DFT results

crystal	space group	experimental value	theory	remark	V/N [A^3/atom]
SnSi₂O₆	C2	-	rigid-ion Morse (force field)	-	15
Ba₃Sr	Fm-3m	-	revPBE	-	57
SnO₂	I-42d	SnO2 (P42/mnm): volume = 11.92 Å³/atom (diffraction)	SevenNet-0 (machine-learned potential)	-	23
NbSiC₂	P6₃mc	-	DFT (PBEsol)	-	12
CaMnBi₂	P4/nmm	volume = 28.05 Å³/atom (diffraction)	DFT (PBE)	not the ground state	28
V₂MnFe	P4/mmm	-	PET-OMat-S (machine-learned potential)	-	12
Al₂ZrO₅	Cmcm	-	DFT (PBEsol)	-	11
Li₆TeO₆	R-3	volume = 9.69 Å³/atom (diffraction)	DFT (PBE)	-	11
PdZrWS₆	Cm	-	PBE+D3(BJ)	-	18
Sc₂GaAl₃N₆	C2/m	-	DFT (PBE)	-	10
HfZr₇O₁₆	P1	-	DFT (PBEsol)	-	12
Cs₂SnI₆	Fm-3m	volume = 43.67 Å³/atom (293 K, diffraction)	PET-OMat-S (machine-learned potential)	-	49
LaRu₂Si₂	I4/mmm	-	DFT (PBEsol)	-	17
Al2GaP3	Cmc21	-	DFT (PBE)	-	21
cubic CsHgCl3	Pm-3m	volume = 32.20 Å³/atom (diffraction)	DFT-LDA	-	28
4H-SnS₂	-	-	DFT-LDA	-	22
Zn2HfSnO6	R3	-	DFT (PBEsol)	-	11
TiNbRu₂	Fm-3m	-	DFT (PBEsol)	-	15
HfO₂	P4₂/nmc	HfO2 (P21/c): volume = 11.53 Å³/atom (diffraction)	DFT (PBEsol)	-	11
Y3GaSc6N10	Pm	-	DFT (PBEsol)	-	12
Y₂O₃	Pbcn	Y2O3 (Ia-3): volume = 14.89 Å³/atom (diffraction)	r2SCAN meta-GGA	-	14
wurtzite AlP	P6₃mc	-	DFT (PBEsol)	-	21
Fe₇NiB₄	Amm2	-	SevenNet-l3i5 (machine-learned potential)	-	9
rocksalt CaTe	Fm-3m	volume = 31.93 Å³/atom (diffraction)	PET-OMat-S (machine-learned potential)	-	33